Formula	Space group	System	lab value	Method	Remark	Result
MgZnSiAl₂	I4mm, tetragonal	uniaxial strain ∥ [110]: +3%	-	LDA	-	near-Fermi-level density of states (DOS, window half-width ≈ 0.2 eV) 0.324 states/eV per atom; energy relative to the unstrained structure 3.324 meV per atom; uniaxial stress (tension positive) 2.078 GPa
HfZrPdS6	P1	-2% biaxial strain in the (010) plane	-	rev-vdW-DF2	-	computed band-gap energy 0.46 eV
Al3Sb2Se	Immm	on the lattice of Sc3Sb2Se	-	HSE12s+SOC	-	near-Fermi-level density of states (DOS, window half-width ≈ 0.2 eV) 0.222 states/eV per atom
ordered Sb₂SSe₁.₅Te₀.₅	Pm, monoclinic	-	-	LDA	doubtful: it includes the strain energy of another functional's geometry	formation energy per atom -0.24 eV per atom
CrCl6	P-31m	-	-	rev-vdW-DF2	-	magnetic moment 0.01 μB per atom
NbNi₇	Fm3̄m, cubic	-	-	LDA	doubtful: it includes the strain energy of another functional's geometry	formation energy per atom -0.11 eV per atom
Nb₆Pd₃Au	Amm2, orthorhombic	-	-	r2SCAN	-	bulk modulus B0 189 GPa
Ca₂Rh	I4/mcm, tetragonal	-	-	PET-OMat-S (machine-learned potential)	-	V/N 26.1 Å³/atom
brookite TiO2	Pbca	+2.25% shear strain between [010] and [001]	-	Buckingham (force field)	-	energy relative to the unstrained structure 2.638 meV per atom; stress in shear 3.554 GPa
TaNbNiAl	F4̄3m, cubic	at the lattice parameters of TaMoNiAl	-	HSE06	-	computed band-gap energy 0.00 eV
W₂TiS₅Te	Cm, monoclinic	+1% equibiaxial strain in (001), other strain components zero	-	r2SCAN+D3(BJ)	-	energy relative to the unstrained structure 1.644 meV per atom; avg. in-plane stress (+ = tension) 1.467 GPa
Pb₃CdTe₄	R3̄m, rhombohedral	-	-	r2SCAN+rVV10	without LO-TO splitting	top zone-centre optical mode 123 cm^-1
In₂Se	P3̄m1, trigonal	-	-	SevenNet-0 (machine-learned potential)	-	V/N 28.2 Å³/atom
HfZr2S5Te	P1	+2% biaxial strain in the (001) plane	-	HSE06+D3	-	maximum first-shell bond length around hafnium 2.556 Å; strain along the (001) plane normal -0.869 %
In₆WO₁₂	R3̄, rhombohedral	uniaxial strain ∥ [0001]: +3.6%	-	r2SCAN	-	average electron effective mass 0.26 m₀
C₁₀H₄Cl₂N₂S	P1̄, triclinic	at a pressure of 6 GPa	-	evGW0@PBEsol	-	computed min. direct gap 2.461 eV
Ir₃AgCu₂Al₂	Pmmm, orthorhombic	-	-	PBEsol	-	V/N 13.4 Å³/atom
Pb₂TiO₄	I4/mmm, tetragonal	-	-	HSE06	-	formation energy per atom -1.94 eV per atom
CdPb₃Se₂Te₂	R3m, rhombohedral	-	-	mBEEF	doubtful: it includes the strain energy of another functional's geometry	formation energy per atom -0.44 eV per atom
C6Cl2N4S2	P21/c	-	volume 15.53 Å³/atom (293 K, diffraction)	HSE06+D3	-	V/N 16.2 Å³/atom
HfTi2Zn2Al2	C2/m	+2.25% biaxial strain in the (001) plane	-	PET-MAD-S 1.6 (machine-learned potential)	-	V/N 16.7 Å³/atom
NaBaCdBi	F-43m	-	-	HSE06	-	computed band-gap energy 0.65 eV
CaFeSi2O6	C2/c	spins alternating (001) planes	-	PBEsol+U	doubtful: it includes the strain energy of another functional's geometry	E − EFM (reference started ferromagnetic) -427.0 meV per Fe atom
LaZr2Ge	Cmcm	-	-	MACE-MPA-0 (machine-learned potential)	-	VRH shear modulus G 25.65 GPa; Young's modulus (Voigt–Reuss–Hill average) 67.31 GPa; VRH Poisson's ratio 0.312; polycrystalline longitudinal elastic wave velocity vl 3.787 km s⁻¹; aggregate shear-wave velocity VS 1.979 km s⁻¹; Debye temperature ΘD from the average sound velocity 225.5 K
Nb₃Au₂	I4/mmm, tetragonal	+0.5% (001) biaxial strain	unstrained Nb3Au2 (I4/mmm): volume 17.34 Å³/atom (diffraction)	PBEsol	-	V/N 17.3 Å³/atom
Ti₄CoGa₃	Pmm2, orthorhombic	-	-	r2SCAN	-	theoretical density 6.245 g/cc; average distance from each atom to its closest neighbor 2.510 Å; lattice parameter a 3.093 Å; b lattice parameter 3.990 Å; unit-cell edge length c 9.903 Å; mean distance between the titanium site and the 7 closest atoms 2.690 Å
CsSr₂BiO₅	Immm, orthorhombic	-	-	SevenNet-l3i5 (machine-learned potential)	-	formation energy per atom -1.92 eV per atom
Ta₃Cr₄	I4/mmm, tetragonal	at the lattice parameters of Ta₃Nb₄	-	r2SCAN	-	near-Fermi-level density of states (DOS, window half-width ≈ 0.2 eV) 1.114 states/eV per atom; spin polarization near the Fermi level -33.63 %; largest local magnetic moment (spin contribution) 3.373 μ_B
Fe₃Pt₂Ni	C2/m, monoclinic	at a pressure of 9 GPa	-	r2SCAN	-	near-Fermi-level density of states (DOS, window half-width ≈ 0.2 eV) 0.525 states/eV per atom; spin polarization near the Fermi level -52.42 %; largest local magnetic moment (spin contribution) 3.012 μ_B
PdV₂Se₆	C2/m, monoclinic	-	-	r2SCAN+D3(BJ)	-	computed band-gap energy 0.00 eV
CsUTiTe5	Pmma	-	-	AM05	-	magnetic moment 0.22 μB per atom
LaZrN₂	R3̄m, rhombohedral	-	-	HSE06	-	computed band-gap energy 0.00 eV